First-principles data

Q: What does GGA-PBEsol give for SnSiO4 in Cmmm (at 15 GPa)?
A: The calculated minimum direct energy gap is 2.770 eV.

Q: What does r²SCAN+D3(BJ) give for IrNaCs2Cl6 in Fm-3m (+0.8% uniaxial strain along [110])?
A: The lowest Γ-point phonon frequency excluding acoustic modes (imaginary reported as negative) is 53.80 cm^-1, the average electronic part of the relative permittivity is 3.120 and the mean long-wavelength refractive index is 1.766.

Task: estimate the PBEsol+U result for Pt6Rh4NdLa in Immm.
Answer: magnetization M 0.1 μB/atom

Q: What does r²SCAN give for BAl4As4Sb in Imm2 (remark: without LO-TO splitting)?
A: The highest phonon wavenumber at q = 0 (without LO–TO splitting) is 562 cm^-1.

Q: What does GGA-PBEsol give for BeZn3S2Se2 in R3m?
A: The static dielectric constant κ is 9.

Task: estimate the PET-MAD-S 1.6 (machine-learned potential) result for strontium hexafluorogermanate in Fm-3m.
Answer: formation energy -3.3 eV atom⁻¹

Q: What does r²SCAN+SOC give for TiSrBaSe4 in P2_1/m?
A: The electron band mass is 1.40 mₑ.

Q: What does EAM (force field) give for Al5W in R32 (remark: doubtful: it relaxed to a cell whose proportions differ from the given one's by over 8%)?
A: The lowest Γ-point phonon frequency excluding acoustic modes (imaginary reported as negative) is 72.77 cm^-1.

Measurements on In2Co (Fddd) find a volume of 18.46 Å³/atom (diffraction).
Q: What does AM05 give for In2Co in P4/mmm?
A: The average volume per atom is 19 Å³/atom.

Task: estimate the GGA-PBEsol result for LaRbK2I6 in R3.
Answer: lowest Γ-point phonon frequency excluding acoustic modes (imaginary reported as negative) 22.21 cm^-1

Task: estimate the PBE0 result for SrCs2Cl4 in I4/mmm.
Answer: calculated minimum direct energy gap 6.931 eV

Task: estimate the PET-MAD-S 1.6 (machine-learned potential) result for Hg6SeSTe4 in C2.
Answer: transverse sound velocity vt of the polycrystalline aggregate 1.046 km/s and Debye temperature from elastic constants 109.4 K

Q: What does rVV10 give for InAuNi in Imma?
A: The calculated energy gap is 0.0 eV.

Task: estimate the rVV10 result for NbZrHfTe6 in P3m1 (-0.8% biaxial strain in the (0001) plane).
Answer: mean density of states in a window of roughly ±0.2 eV centred on EF 0.498 states/eV per atom, elastic strain energy 1.000 meV per atom and average in-plane stress (σxx + σyy)/2 (tensile > 0) -0.608 GPa

Experimentally, BaTiS3 (hexagonal, P63cm) has a band gap of 0.3 eV (approximate value).
Task: estimate the r²SCAN result for BaTiS3 in R-3c.
Answer: calculated energy gap 0.3 eV

Q: What does optB88-vdW give for WTiSi in P4/nmm?
A: The mean density of states in a window of roughly ±0.2 eV centred on EF is 0.698 states/eV per atom.